Calculated properties

We ran HSE06 on GaInPAs (P2221) and found that its total energy with respect to the Pmm2-ordered phase is -0.080 meV per atom.
We ran HSE06 on Ba₂Y₂O₅ (P2₁/c) (remark: doubtful: the cell's symmetry or starting geometry may have kept it from a lower structure) and found that its threshold energy for strong absorption (10 per micrometer) is 5.855 eV, its power reflection coefficient at 589 nm is 7.339 %, its index of refraction n for 589 nm light is 1.743, its index of refraction n for 193 nm light is 2.299 and its imaginary part of the refractive index at 193 nm is 0.389.
We ran r2SCAN+rVV10 on TiNi2Si6 (P-3m1) (-2% biaxial strain in the (0001) plane) and found that its near-Fermi-level density of states (DOS, window half-width ≈ 0.2 eV) is 0.342 states/eV per atom.
In experiments on unstrained SnSe (orthorhombic (GeS-type, Pnma)), the smallest direct gap is 1.07 eV (single crystal, 20 K, photoreflectance). We ran HSE06 on α-SnSe (Pnma) (+3.38% shear strain between [010] and [001]) and found that its theoretical lowest direct bandgap is 1.396 eV.
When Cu3Au-type PuPd₃ is calculated with r²SCAN (remark: not the ground state), the magnetization M is 0.00 μB/atom.
We ran PET-OMAD-S (machine-learned potential) on HfTaAl (P63/mmc) and found that its shear modulus (VRH average) is 60.56 GPa, its VRH-averaged elastic modulus E is 158.1 GPa, its elastic constant C11 is 226.5 GPa, its elastic constant C12 is 130.1 GPa, its elastic constant C13 is 44.25 GPa and its elastic constant C33 is 327.6 GPa.
We ran GGA-PBEsol on V₅Co₇ (C2/m) and found that its ⟨d_NN⟩ (Co site, 12-fold coordination) is 2.491 angstrom.
We ran LAK on TaMoReSe₆ (Cm) and found that its theoretical band gap is 0.67 eV.
When Pd₄Cd₃ (R3̄) is calculated with r²SCAN, the D_calc is 10.87 g/cm^3, the avg. NN distance r_NN is 2.757 angstrom, the a-axis lattice constant is 12.04 angstrom, the lattice constant c is 5.569 angstrom and the ⟨d_NN⟩ (Cd site, 14-fold coordination) is 2.974 angstrom.
When Lu4FeMg3 (P4/mmm) (on the lattice of Lu4FeZn3) is calculated with r²SCAN, the avg. NN distance r_NN is 2.915 angstrom and the ⟨d_NN⟩ (Mg site, 14-fold coordination) is 3.185 angstrom.
We ran HSE06 on SrNbS3 (Pm-3m) and found that its theoretical band gap is 0.00 eV.
When HfTaSe₄ (P3̄m1) is calculated with r²SCAN, the theoretical band gap is 0.00 eV.
When VSTe (I2₁2₁2₁) (lattice fixed to that of SnSTe) is calculated with HSE06, the magnetization M is 0.33 μB/atom.
When Re₂CrMn₃ (R3̄m) is calculated with PET-OMat-S (machine-learned potential), the atomic volume is 12.1 Å³ per atom.
When SrGa₂As₂ (P6₃/mmc) is calculated with evGW0@r2SCAN, the theoretical band gap is 0.50 eV.
When Ag₂Bi₂ZrO₄Se₂ (I4/mmm) ((001) biaxial strain, ε = +0.75%) is calculated with GGA-PBEsol (remark: doubtful), the imaginary part of the refractive index at 589 nm is 0.810.